{"formula": "AlBP2", "sg": "No. 160", "xc": "r²SCAN", "theoretical smallest direct gap [eV]": 1.782}
{"formula": "GeS2", "sg": "No. 122", "case": "same cell size and shape as GeSe2", "xc": "PBE", "hole mass (harmonic mean over directions) [m_e]": 2.024}
{"formula": "AlZr3", "sg": "No. 221", "xc": "PBEsol", "volume [Å³ per atom]": 20.3, "experiment": "volume 21.18 Å³/atom (diffraction)"}
{"formula": "ordered Ba0.75Sr0.25S", "sg": "No. 221", "xc": "PBEsol", "shear modulus (Hill average) [GPa]": 27.55, "Young's modulus (Hill average) [GPa]": 69.36, "highest zone-centre vibration of the computed cell [cm⁻¹]": 191.1, "energy of mixing from BaS and SrS in the Fm-3m structure [meV/atom]": 24.29, "Poisson's ratio (Hill average)": 0.259, "longitudinal speed of sound in a polycrystal [km/s]": 4.468}
{"formula": "fcc Cu", "case": "-2.4% biaxial strain in (001), no Poisson relaxation", "xc": "PBEsol", "density of states within about 0.2 eV of the Fermi level [states/eV per atom]": 0.290, "mean Fermi velocity [10⁵ m/s]": 11.00, "Drude plasma energy (mean over directions) [eV]": 9.307, "Drude plasma energy (in the basal plane) [eV]": 9.300, "Drude plasma energy (along c) [eV]": 9.319, "resistivity times mean free path, ρλ (mean over directions) [10⁻¹⁶ Ω m²]": 6.293, "experiment": "unstrained Cu (Fm-3m): plasma energy 8.4 eV (300 K, infrared Drude fit), plasma energy 9.3 eV (bulk), plasma energy 8.9 eV"}
{"formula": "AsMgNa", "sg": "No. 129", "xc": "GW (G0W0@PBE)", "theoretical smallest direct gap [eV]": 1.884}
{"formula": "ordered Cd0.5Zn0.5S", "sg": "No. 115", "case": "-1.2% equibiaxial strain in (001)", "xc": "RPBE", "remark": "without LO-TO splitting", "top optical phonon [cm⁻¹]": 287}
{"formula": "rhombohedral AlLaO3", "xc": "HSE06@PBE", "theoretical smallest direct gap [eV]": 5.991, "experiment": "band gap 5.6 eV (perovskite)"}
{"formula": "Al3Cu", "sg": "No. 139", "xc": "PBEsol", "density [g/cm³]": 4.064, "mean distance to the nearest neighbour [Å]": 2.749, "lattice constant a [Å]": 3.888, "lattice constant c [Å]": 7.810, "mean distance from the Cu site to its 12 nearest neighbours [Å]": 2.753}
{"formula": "rocksalt BrNa", "sg": "No. 225", "xc": "r²SCANh", "theoretical band gap [eV]": 5.65, "experiment": "band gap 7.5 eV (NaCl structure)"}
{"formula": "PtTe", "sg": "No. 187", "xc": "PET-OMat-S (machine-learned potential)", "volume [Å³ per atom]": 22.7, "experiment": "PtTe (P63/mmc): volume 19.93 Å³/atom (diffraction)"}
{"formula": "ordered AlP0.25As0.75", "sg": "No. 160", "xc": "r²SCAN", "mean electron mass [electron masses]": 0.32}